Simulation summary

[PBEsol] 4H-SiC (P63mc): volume = 10.4 Å³/atom [observed: SiC (R3m): volume = 10.34 Å³/atom (diffraction)]
[MACE-MPA-0 (machine-learned potential)] Mo2AlNi (Pmm2), at 8 GPa: volume = 13.5 Å³/atom
[r2SCAN] Al2In4P3Sb3 (P3m1, trigonal): volume = 28.5 Å³/atom
[PBE] Y4PO4Cl (C2/m): formation energy = -2.96 eV/atom
[GFN1-xTB (tight binding)] ordered Hf0.25Ti0.75O2 (C2/m, monoclinic), +3% biaxial strain in the (100) plane, other dimensions held: energy relative to the unstrained cell = 16.97 meV/atom, mean in-plane stress, positive in tension = 8.722 GPa
[HSE06] ordered Hf0.5Ti0.5O2 (Pc, monoclinic), -1.6% biaxial strain in the (001) plane: calculated band gap = 4.70 eV [observed: Hf0.5Ti0.5O2 (orthorhombic, Pbcn): optical gap = 3.42 eV (film, annealed, indirect allowed transition, XPS Hf:Ti 0.38:0.62, optical absorption)]
[PBE] ordered Al0.625In0.125Ga0.25Sb0.25As0.75 (Pm, monoclinic), +2% uniaxial strain along [010], other dimensions held: hole mass (harmonic mean over directions) = 0.305 m_e
[PBE+D3(BJ)] ordered Sb2Se1.5S1.5 (Pmn21, orthorhombic), -2.4% biaxial strain in the (010) plane, other dimensions held: mean distance to the nearest neighbour = 2.610 Å, shortest distance from Se to its first shell of neighbours = 2.649 Å, longest distance from Se to its first shell of neighbours = 2.980 Å
[PBE] Ga2Zn3O6 (R3m, rhombohedral), +3% shear strain between [11-20] and [1-100]: hole mass (harmonic mean over directions) = 0.944 m_e, energy relative to the unstrained cell = 1.269 meV/atom, shear stress = 1.159 GPa
[HSEsol] Al2O3 (aluminum oxide) (P-4m2, tetragonal): calculated band gap = 1.59 eV [observed: Al2O3 (α, R-3c): band gap = 8.8 eV (300 K)]
[PBE] double perovskite OsZnBa2O6: volume = 13.7 Å³/atom
[PBE] Ni6Ca2P5 (I4/mmm, tetragonal): lattice constant a = 3.869 Å, lattice constant c = 23.80 Å
[PBEsol] MoWTaN3 (R3, rhombohedral): formation energy = -0.74 eV/atom
[optB88-vdW] GeSiCSn (P3m1): density of states within about 0.2 eV of the Fermi level = 0.180 states/eV per atom
[r2SCAN] ordered YIn0.5Ga0.5O3 (R3, rhombohedral), at 16 GPa (remark: doubtful): hole mass (harmonic mean over directions) = 2.335 m_e
[PBE] ordered CoGe0.5Si0.5 (P4/mmm, tetragonal), at 8 GPa: volume = 11.2 Å³/atom
[PET-MAD-S 1.6 (machine-learned potential)] Co5RuTaNb (Pmm2, orthorhombic), at 5 GPa: volume = 12.0 Å³/atom
[PBE+D3(BJ)] AsF5 (arsenic pentafluoride) (I4/m, tetragonal), at 0.5 GPa: volume = 13.2 Å³/atom [observed: AsF5 (P63/mmc) at ambient pressure: volume = 15.42 Å³/atom (diffraction)]
[PET-OMAD-S (machine-learned potential)] PtAu (R-3m), +1.6% biaxial strain in the (0001) plane: volume = 16.1 Å³/atom
[WC] Mg2CaSb2 (P-3m1, trigonal), +1.5% biaxial strain in the (0001) plane: volume = 28.3 Å³/atom [observed: unstrained Mg2CaSb2 (P-3m1): volume = 28.51 Å³/atom (diffraction)]
[AM05] Co2YKO6 (P4/mmm, tetragonal): magnetic moment = 0.39 μB/atom
[PBE] Ti3AlC2 (titanium aluminum carbide 312) (P63/mmc, hexagonal): density of states within about 0.4 eV of the Fermi level = 0.322 states/eV per atom
[PBEsol] antifluorite beryllium carbide, +1.5% uniaxial strain along [110]: energy relative to the unstrained cell = 2.227 meV/atom, uniaxial stress, positive in tension = 7.055 GPa
[PBEsol] Pt4B3 (C2/c, monoclinic), on the lattice of Ni4B3: density of states within about 0.4 eV of the Fermi level = 0.219 states/eV per atom